Calculated properties

aluminate sodalite Al$_{6}$Cd$_{4}$O$_{12}$S, -2% uniaxial strain along [111]
functional: DFT-PBE
calculated direct band gap: 2.768 eV

Co$_{10}$NiPd$_{5}$ (space group Pm), +1% uniaxial strain along [001]
functional: DFT-PBEsol
V/N: 11.9 A^3/atom

beta-Ge$_{3}$N$_{4}$
functional: DFT-r2SCAN
calculated energy gap: 2.67 eV

OSn (space group Pmn2$_{1}$), -2% uniaxial strain along [001]
functional: PBE+D3(BJ)
calculated energy gap: 1.30 eV
experiment: unstrained OSn (P4/nmm): band gap = 0.7 eV (indirect, approximate)

ordered BaHf$_{0.75}$Zr$_{0.25}$S$_{3}$ (space group P-1), -1% uniaxial strain along [001]
functional: DFT-PBEsol
conduction-band effective mass: 0.28 m₀

IrWO5 (space group Amm2)
functional: rSCAN
V/N: 13.1 A^3/atom

CsW2O6 (space group Fd-3m)
functional: PW91
calculated energy gap: 0.00 eV

ordered Ta$_{0.5}$Nb$_{0.5}$Co$_{2}$ (space group F-43m)
functional: MACE-MPA-0 (machine-learned potential)
longitudinal sound speed in the polycrystalline material: 5.574 km s⁻¹
polycrystalline shear wave velocity: 2.643 km s⁻¹
Θ$_{D}$ (elastic): 378.7 K

Au$_{2}$CdInSn (space group P-6m2)
functional: DFT-PBEsol
formation energy per atom: -0.19 eV atom⁻¹

AgW$_{4}$ (space group I4/m)
functional: EAM (force field)
C44: 133.2 GPa
Poisson's ratio from the Hill-averaged bulk and shear moduli: 0.295
longitudinal sound speed in the polycrystalline material: 4.946 km s⁻¹
polycrystalline shear wave velocity: 2.666 km s⁻¹
Θ$_{D}$ (elastic): 347.9 K

FNZr (space group F-43m), +1% uniaxial strain along [001], other dimensions held
functional: PET-OMat-S (machine-learned potential)
strain energy E$_{s}$: 1.480 meV per atom
uniaxial tensile stress (negative in compression): 3.960 GPa

Mo$_{2}$PtTe$_{8}$Ti (space group Pmm2)
functional: DFT-HSE06
calculated energy gap: 0.00 eV

La2NiCdSb4 (space group P-4m2)
functional: DFT-PBEsol
calculated energy gap: 0.00 eV

rock salt PbTe (space group Fm-3m)
functional: PBEsol0
calculated energy gap: 1.50 eV
experiment: band gap = 0.32 eV (rock salt, 300 K)

WMo2ReS8 (space group P3m1), +2.4% biaxial strain in the (0001) plane
functional: PBE+D3(BJ)
magnetic moment per atom: 0.04 μB per atom

NaV2O4 (space group Fd-3m)
functional: DFT (LDA)
magnetic moment per atom: 0.32 μB per atom

gamma′-AlNi$_{3}$ (space group Pm-3m), at 4 GPa
functional: DFT-PBE
N(E) within ~0.2 eV of E$_{F}$: 0.874 states/eV per atom
average band velocity magnitude at E$_{F}$: 2.414 10⁵ m/s
spin polarisation near the Fermi level: -36.28 %
largest local magnetic moment (spin contribution): 0.240 Bohr magnetons
experiment: AlNi3 (cubic Cu3Au type (L1_2), Pm-3m) at ambient pressure: ordered moment = 0.075 μB (for Ni, magnetisation)

GeRh$_{3}$ (space group Pm-3m), on the lattice of Pd3Ge
functional: DFT (LDA)
N(E) within ~0.2 eV of E$_{F}$: 1.245 states/eV per atom
average band velocity magnitude at E$_{F}$: 2.420 10⁵ m/s

CrNiTe$_{2}$ (space group P-3m1), +3% uniaxial strain along [11-20]
functional: DFT-PBEsol
V/N: 19.1 A^3/atom

ordered GaSe$_{0.5}$S$_{0.5}$, 2D form, +0.5% biaxial strain in its plane
functional: HSE06@PBE
remark: doubtful
ionization energy: 6.61 eV

GeSi$_{5}$ (space group Imm2)
functional: DFT-PBEsol
lattice constant a: 3.874 Å
cell parameter along the b axis: 11.62 Å
cell length c: 5.478 Å
density ρ: 2.870 g/cm³
average nearest-neighbour interatomic distance: 2.361 Å

AgO (space group I41/a), +3% biaxial strain in the (100) plane
functional: LAK
V/N: 14.6 A^3/atom
experiment: unstrained AgO (I41/a): volume = 13.31 Å³/atom (diffraction)

ordered MoS$_{1.25}$Se$_{0.75}$ (space group Pm), +1.6% biaxial strain in the (001) plane, other dimensions held
functional: PBE+D3(BJ)
hole conductivity effective mass (directional harmonic mean): 0.737 m₀
strain energy E$_{s}$: 6.901 meV per atom
direction-averaged in-plane stress σ$_{ip}$ (positive for tension): 3.905 GPa

O$_{2}$Ti(B), +1.5% uniaxial strain along [010], other dimensions held
functional: DFT-PBEsol
remark: doubtful
hole conductivity effective mass (directional harmonic mean): 4.073 m₀
experiment: unstrained TiO2 (anatase, I41/amd): hole mass = 0.8 m_e

CNV$_{2}$ (space group P4/mmm)
functional: DFT-PBE
V/N: 8.9 A^3/atom

La$_{2}$Na$_{2}$O$_{10}$Sn$_{3}$ (space group I4/mmm)
functional: DFT-PBEsol
lowest zone-centre optic mode frequency (negative when imaginary): -96.20 cm^-1

Al$_{5}$CoNi$_{3}$Ru (space group Amm2), +1.5% uniaxial strain along [010]
functional: DFT (LDA)
magnetic moment per atom: 0.02 μB per atom

Pr2O3 (space group P-3m1)
functional: WC
calculated energy gap: 0.00 eV
experiment: band gap = 3.8 eV (hexagonal)

ordered AlP$_{0.5}$Sb$_{0.5}$ (space group P-4m2), +1.2% shear strain between [110] and [001]
functional: DFT-PBEsol
strain energy E$_{s}$: 0.490 meV per atom
shear stress σ$_{s}$: 0.537 GPa

CLYC (Cl$_{6}$Cs$_{2}$LiY)
functional: GLLB-SC
remark: doubtful
hole conductivity effective mass (directional harmonic mean): 2.068 m₀

O$_{6}$ReSr$_{2}$Ti (space group Fm-3m)
functional: DFT-r2SCAN
magnetic moment per atom: 0.21 μB per atom

SnGe4SeTe4 (space group Cm)
functional: r2SCAN+rVV10
V/N: 27.4 A^3/atom